TiCr2 [Fd-3m], +1.12% shear strain between [001] and [110] by r2SCAN meta-GGA (remark: without LO-TO splitting) => maximum zone-center phonon frequency (no LO-TO splitting) 411 cm⁻¹
TaHf₃O [Pm-3m], +1.5% strain applied along the [110] axis by HSE06 hybrid DFT (remark: without LO-TO splitting) => maximum zone-center phonon frequency (no LO-TO splitting) 492 cm⁻¹
1T-PtS₂ [P-3m1], -3% (10-10) biaxial strain by HSE06+D3 (remark: without LO-TO splitting) => maximum zone-center phonon frequency (no LO-TO splitting) 359 cm⁻¹; vs experimental value: PtS2 (P-3m1): highest zone-centre phonon 343 cm⁻¹ (film, Raman)
Nb₂O₅ [C2/m], +1.6% [100] uniaxial strain, lateral dimensions fixed by DFT (PBEsol) (remark: without LO-TO splitting) => maximum zone-center phonon frequency (no LO-TO splitting) 935 cm⁻¹; vs experimental value: unstrained Nb2O5 (N, C2/m): highest zone-centre phonon 995 cm⁻¹ (298 K)
PdV [Pmma], +0.75% strain applied along the [100] axis by HSE12 (remark: without LO-TO splitting) => maximum zone-center phonon frequency (no LO-TO splitting) 224 cm⁻¹
Ga₂ZnAu₂ [P-3m1] by HSE12s (remark: without LO-TO splitting) => maximum zone-center phonon frequency (no LO-TO splitting) 225 cm⁻¹
BiLi₂CsBr₆ [R-3] by SevenNet-0 (machine-learned potential) (remark: without LO-TO splitting) => maximum zone-center phonon frequency (no LO-TO splitting) 199 cm⁻¹
La2Cu2GeSn [P-6m2] by PET-OMat-S (machine-learned potential) (remark: without LO-TO splitting) => maximum zone-center phonon frequency (no LO-TO splitting) 205 cm⁻¹